With Tersoff (force field), we obtain for ordered Ge₀.₁Si₀.₉ (Imm2, No. 44) a G_H of 52.69 GPa, a Young's modulus E in the Hill approximation of 133.5 GPa, a Poisson's ratio (Voigt–Reuss–Hill average) of 0.267, an empirically estimated Vickers hardness of 7.956 GPa, a longitudinal wave velocity of the polycrystalline aggregate of 7.883 km/s and a polycrystalline transverse sound velocity of 4.446 km/s.
With MACE-MPA-0 (machine-learned potential), we obtain for AlGa₂In₃Sb₆ (Cm, No. 8) a G_H of 21.11 GPa, a Young's modulus E in the Hill approximation of 54.79 GPa, a Poisson's ratio (Voigt–Reuss–Hill average) of 0.298, an empirically estimated Vickers hardness of 3.188 GPa, a longitudinal wave velocity of the polycrystalline aggregate of 3.743 km/s and a polycrystalline transverse sound velocity of 2.009 km/s.
Calculations on ordered Ga₀.₅Al₀.₅As (P4̄m2, No. 115) with GFN1-xTB (tight binding) yield a G_H of 28.42 GPa and a Young's modulus E in the Hill approximation of 74.01 GPa.
With GFN1-xTB (tight binding), we obtain for Ge (germanium) a G_H of 33.27 GPa, a Young's modulus E in the Hill approximation of 86.05 GPa, an elastic constant C11 of 104.4 GPa, an elastic constant C12 of 51.94 GPa, an elastic constant C44 of 39.00 GPa and a Poisson's ratio (Voigt–Reuss–Hill average) of 0.293. As measured, Ge (Fd-3m) has a shear modulus of 54.8 GPa, a Young's modulus of 128 GPa, a C11 of 128.4 GPa (single crystal), a C12 of 48.3 GPa (single crystal, 298 K, adiabatic), a C44 of 66.7 GPa (cubic, single crystal) and a Poisson's ratio of 0.207 (isotropic average of measured elastic constants).
With PET-OMat-S (machine-learned potential), we obtain for 4H-SiC (P63mc) (started as P63mc) a G_H of 185.2 GPa, a Young's modulus E in the Hill approximation of 430.6 GPa and a total-energy difference E − E_Imm2 of -340.0 meV/atom. Experimentally, it has a Young's modulus of 480 GPa (4H, single crystal, 298 K, p-type layer, doubly-clamped beams, resonant beam frequency). Experimentally, SiC (phase not stated) has a shear modulus of 168 GPa (298 K).
Calculations on rock salt tantalum(IV) carbide with PET-MAD-S 1.6 (machine-learned potential) yield a G_H of 140.9 GPa, a Young's modulus E in the Hill approximation of 357.1 GPa, an elastic constant C11 of 619.8 GPa, an elastic constant C12 of 73.62 GPa and an elastic constant C44 of 87.42 GPa. In experiments on it, the shear modulus is 220 GPa (B1, 300 K), the Young's modulus is 560 GPa, the C11 is 595 GPa (B1, single crystal, ultrasonics), the C12 is 150 GPa (B1, single crystal, neutron data) and the C44 is 190 GPa (B1, single crystal, neutron data).
Calculations on ordered Sc₀.₈₇₅In₀.₁₂₅N (C2/m, No. 12) with PET-OMat-S (machine-learned potential) yield a G_H of 135.3 GPa and a Young's modulus E in the Hill approximation of 327.7 GPa.
Calculations on Ga3NPAs (Imm2) with PET-MAD-S 1.6 (machine-learned potential) yield a G_H of 57.80 GPa, a Young's modulus E in the Hill approximation of 144.8 GPa, a Poisson's ratio (Voigt–Reuss–Hill average) of 0.252, an empirically estimated Vickers hardness of 8.727 GPa, a longitudinal wave velocity of the polycrystalline aggregate of 5.816 km/s and a polycrystalline transverse sound velocity of 3.347 km/s.
With EAM (force field), we obtain for PdPtNi₂ (Pmmm, No. 47) a G_H of 56.04 GPa, a Young's modulus E in the Hill approximation of 153.6 GPa, a Poisson's ratio (Voigt–Reuss–Hill average) of 0.370, a longitudinal wave velocity of the polycrystalline aggregate of 4.466 km/s, a polycrystalline transverse sound velocity of 2.029 km/s and a Debye temperature Θ_D from the average sound velocity of 291.3 K.
With PET-OMAD-S (machine-learned potential), we obtain for Pb₄SeSTe₂ (P4/mmm, No. 123) a G_H of 21.88 GPa, a Young's modulus E in the Hill approximation of 56.71 GPa, an elastic constant C11 of 125.7 GPa, an elastic constant C12 of 5.86 GPa, an elastic constant C13 of 7.28 GPa and an elastic constant C33 of 125.1 GPa.
With SevenNet-l3i5+D3(BJ) (machine-learned potential), we obtain for Zn₄Cd₃S₄Se₃ (R3m, No. 160) a G_H of 15.73 GPa, a Young's modulus E in the Hill approximation of 43.54 GPa, an elastic constant C11 of 86.93 GPa, an elastic constant C12 of 49.32 GPa, an elastic constant C13 of 44.84 GPa and an elastic constant C33 of 110.8 GPa.
Calculations on ordered Ge₀.₅Si₀.₅O₂ (F4̄3m, No. 216) with rigid-ion Morse (force field) yield a G_H of 41.05 GPa, a Young's modulus E in the Hill approximation of 110.9 GPa, an elastic constant C11 of 152.5 GPa, an elastic constant C12 of 109.0 GPa, an elastic constant C44 of 62.67 GPa and a Poisson's ratio (Voigt–Reuss–Hill average) of 0.350.
Calculations on MoNbCN (P3m1, No. 156) with MACE-MPA-0 (machine-learned potential) yield a G_H of 127.7 GPa, a Young's modulus E in the Hill approximation of 339.4 GPa, an elastic constant C11 of 486.8 GPa, an elastic constant C12 of 229.6 GPa, an elastic constant C13 of 242.7 GPa and an elastic constant C33 of 582.6 GPa.
Calculations on HgAc₄MgGe₂ (R3̄m, No. 166) with PET-OMat-S (machine-learned potential) yield a G_H of 13.26 GPa, a Young's modulus E in the Hill approximation of 36.02 GPa, an elastic constant C11 of 61.97 GPa, an elastic constant C12 of 34.75 GPa, an elastic constant C13 of 29.91 GPa and an elastic constant C33 of 66.56 GPa.
Calculations on In2PAs (P-4m2) with r2SCAN meta-GGA yield a G_H of 32.12 GPa, a Young's modulus E in the Hill approximation of 82.46 GPa, an elastic constant C11 of 113.8 GPa, an elastic constant C12 of 27.17 GPa and an elastic constant C13 of 49.46 GPa.
Calculations on Al4P3As (Pmm2) with DFT-LDA yield a G_H of 45.47 GPa, a Young's modulus E in the Hill approximation of 116.0 GPa, a Poisson's ratio (Voigt–Reuss–Hill average) of 0.275, an empirically estimated Vickers hardness of 6.865 GPa and a longitudinal wave velocity of the polycrystalline aggregate of 7.281 km/s.
With CHGNet 0.3.0 (machine-learned potential), we obtain for AuGa2 (Fm-3m) a G_H of 3.82 GPa, a Young's modulus E in the Hill approximation of 11.25 GPa, an elastic constant C11 of 74.60 GPa, an elastic constant C12 of 68.75 GPa, an elastic constant C44 of 4.56 GPa and a Poisson's ratio (Voigt–Reuss–Hill average) of 0.473.
With PET-OMat-S (machine-learned potential), we obtain for Ni₂Ge₃ (P3̄m1, No. 164) (remark: doubtful: it relaxed to a cell whose proportions differ from the given one's by over 8%) a G_H of 15.53 GPa, a Young's modulus E in the Hill approximation of 44.52 GPa, an elastic constant C11 of 126.9 GPa, an elastic constant C12 of 98.40 GPa, an elastic constant C13 of 98.29 GPa and an elastic constant C33 of 159.5 GPa.
With DFT-LDA, we obtain for TlGaS2 (I4/mcm) a G_H of 19.33 GPa, a Young's modulus E in the Hill approximation of 50.42 GPa, an elastic constant C11 of 65.63 GPa, an elastic constant C12 of 24.08 GPa and an elastic constant C13 of 23.77 GPa.
With PET-OMat-S (machine-learned potential), we obtain for Sn₂Cu₃Ag₃ (Amm2, No. 38) a G_H of 17.88 GPa and a Young's modulus E in the Hill approximation of 50.09 GPa.
With GGA-PBEsol, we obtain for LiCu3O2 (R-3m) a G_H of 8.62 GPa, a Young's modulus E in the Hill approximation of 25.12 GPa, an elastic constant C11 of 109.8 GPa, an elastic constant C12 of 97.70 GPa and an elastic constant C13 of 83.59 GPa.
Calculations on VTiW₂O₈ (Immm, No. 71) with PET-OMat-S (machine-learned potential) (remark: not the ground state; doubtful: it relaxed to a cell whose proportions differ from the given one's by over 8%) yield a G_H of 90.44 GPa, a Young's modulus E in the Hill approximation of 236.7 GPa, a Poisson's ratio (Voigt–Reuss–Hill average) of 0.308, a longitudinal wave velocity of the polycrystalline aggregate of 6.756 km/s, a polycrystalline transverse sound velocity of 3.556 km/s and a Debye temperature Θ_D from the average sound velocity of 524.4 K.
Calculations on MoTi₃Si₃Ge (Pm, No. 6) with PET-OMat-S (machine-learned potential) yield a G_H of 65.26 GPa and a Young's modulus E in the Hill approximation of 170.7 GPa.
Calculations on AlScInAs₃ (Imm2, No. 44) with PET-OMAD-S (machine-learned potential) yield a G_H of 12.46 GPa and a Young's modulus E in the Hill approximation of 34.99 GPa.
Calculations on rutile germanium(IV) oxide (P4₂/mnm, No. 136) with MACE-MPA-0 (machine-learned potential) yield a G_H of 129.6 GPa, a Young's modulus E in the Hill approximation of 320.8 GPa, an elastic constant C11 of 275.3 GPa, an elastic constant C12 of 139.3 GPa, an elastic constant C13 of 146.4 GPa and an elastic constant C33 of 474.8 GPa. In the lab, GeO2 (P42/mnm) shows a shear modulus of 150 GPa (tetragonal), a Young's modulus of 378 GPa (tetragonal, isotropic average), a C11 of 337.2 GPa (rutile structure, 298 K), a C12 of 188.2 GPa (rutile structure, 298 K), a C13 of 187.4 GPa (single crystal, ultrasonics) and a C33 of 599.4 GPa (single crystal, ultrasonics).
With PET-OMat-S (machine-learned potential), we obtain for MoSiC₂ (P6₃mc, No. 186) a G_H of 74.60 GPa, a Young's modulus E in the Hill approximation of 198.9 GPa, an elastic constant C11 of 299.7 GPa, an elastic constant C12 of 162.9 GPa, an elastic constant C13 of 114.0 GPa and an elastic constant C33 of 415.1 GPa.
Calculations on MnCr₂P₃ (P3̄m1, No. 164) with SevenNet-0 (machine-learned potential) (remark: doubtful: it relaxed to a cell whose proportions differ from the given one's by over 8%) yield a G_H of 67.18 GPa, a Young's modulus E in the Hill approximation of 177.1 GPa, an elastic constant C11 of 193.2 GPa, an elastic constant C12 of 111.6 GPa, an elastic constant C13 of 162.9 GPa and an elastic constant C33 of 299.5 GPa.
With MACE-MPA-0 (machine-learned potential), we obtain for MgCu₂SiSe₄ (P3̄m1, No. 164) a G_H of 12.37 GPa, a Young's modulus E in the Hill approximation of 34.01 GPa, an elastic constant C11 of 49.88 GPa, an elastic constant C12 of 24.29 GPa, an elastic constant C13 of 37.23 GPa and an elastic constant C33 of 179.1 GPa.
Calculations on SiWO4 (Cmmm) with SevenNet-0 (machine-learned potential) yield a G_H of 78.28 GPa, a Young's modulus E in the Hill approximation of 211.2 GPa, a Poisson's ratio (Voigt–Reuss–Hill average) of 0.349, a longitudinal wave velocity of the polycrystalline aggregate of 6.617 km/s, a polycrystalline transverse sound velocity of 3.189 km/s and a Debye temperature Θ_D from the average sound velocity of 496.7 K.
Calculations on BiAgBa (P6₃/mmc, No. 194) with GGA-PBEsol yield a G_H of 24.80 GPa, a Young's modulus E in the Hill approximation of 61.55 GPa, an elastic constant C11 of 94.10 GPa, an elastic constant C12 of 35.81 GPa, an elastic constant C13 of 20.96 GPa and an elastic constant C33 of 44.05 GPa.
Calculations on ZnMgNF (P3m1, No. 156) with GGA-PBE yield a G_H of 29.59 GPa, a Young's modulus E in the Hill approximation of 79.17 GPa, an elastic constant C11 of 128.7 GPa, an elastic constant C12 of 79.82 GPa, an elastic constant C13 of 60.81 GPa and an elastic constant C33 of 92.79 GPa.
Calculations on Ga₄In₄Sb₃As₅ (P3m1, No. 156) with MACE-MPA-0 (machine-learned potential) yield a G_H of 23.21 GPa, a Young's modulus E in the Hill approximation of 60.17 GPa, an elastic constant C11 of 78.96 GPa, an elastic constant C12 of 37.55 GPa, an elastic constant C13 of 27.16 GPa and an elastic constant C33 of 101.7 GPa.